Simulation summary

When ZnSnSe (P3m1) is calculated with r²SCAN+SOC, the volume is 22.5 Å³ per atom. When Mg2RuH6 (Fm-3m) (at 12 GPa) is calculated with DFT (r2SCAN) (remark: doubtful), the hole mass (harmonic mean over directions) is 8.175 m_e. When Cu3AsSeS3 (Cm) is calculated with vdW-DF2, the density of states within about 0.4 eV of the Fermi level is 0.257 states/eV per atom. We ran PBEsol+D3(BJ) on C4H5NO4S (P-1) ((100) plane strained biaxially by +2%, remaining dimensions unchanged) and found that its theoretical band gap is 3.62 eV. We ran DFT-PBEsol on Cd4SnSe5 (I4/mmm) (uniaxially strained by -0.75% along [110]) and found that its density of states within about 0.2 eV of the Fermi level is 0.175 states/eV per atom, its energy relative to the unstrained cell is 0.487 meV/atom and its uniaxial stress, positive in tension is -0.763 GPa. When LaTiAl2O6 (P4/mmm) is calculated with r²SCAN+rVV10, the density of states within about 0.2 eV of the Fermi level is 0.134 states/eV per atom, the spin polarisation near the Fermi level is 100 % and the largest spin moment on one atom is 1.060 μB. We ran DFT (r2SCAN) on TaWS5 (C2/c) (external pressure of 4.5 GPa) and found that its longest distance from S to its first shell of neighbours is 2.958 Å and its change in volume is -4.552 %. We ran DFT-PBEsol on MnPt2Al (Cmmm) ((010) plane strained biaxially by +3%, remaining dimensions unchanged) (remark: not the ground state) and found that its mean in-plane stress, positive in tension is 10.65 GPa. We ran SCAN on SrTaNO2 (P4mm) and found that its volume is 13.6 Å³ per atom. We ran PET-OMat-S (machine-learned potential) on Pt3Ge (Imma) and found that its volume is 15.7 Å³ per atom. When Ta4MoSi3C8 (P3m1) is calculated with DFT-PBEsol, the lattice constant a is 3.207 Å, the lattice constant c is 22.33 Å, the density is 8.348 g/cm³ and the mean distance to the nearest neighbour is 1.977 Å. We ran DFT (LDA) on Se (R-3m) (external pressure of 2 GPa) and found that its volume is 21.8 Å³ per atom. Measurements on Se (P21/c) at ambient pressure find a volume of 28.47 Å³/atom (173 K, diffraction). When Mg2Ta3O8 (C2/m) is calculated with vdW-DF2 (remark: doubtful: a missing or small moment may come from starting with too little spin, or none), the density of states within about 0.4 eV of the Fermi level is 0.260 states/eV per atom. We ran HISS on ScCuAl4Ge2 (R-3m) (shear strain of +1.2% between the [0001] and [11-20] directions) and found that its theoretical band gap is 0.00 eV. We ran HSEsol on BaPb3S4 (Cmmm) and found that its theoretical band gap is 1.32 eV. We ran EAM (force field) on FeNi2 (P-3m1) and found that its elastic constant C44 is 55.33 GPa, its Poisson's ratio (Hill average) is 0.320, its longitudinal speed of sound in a polycrystal is 5.264 km/s, its transverse speed of sound in a polycrystal is 2.710 km/s and its elastic Debye temperature is 405.0 K.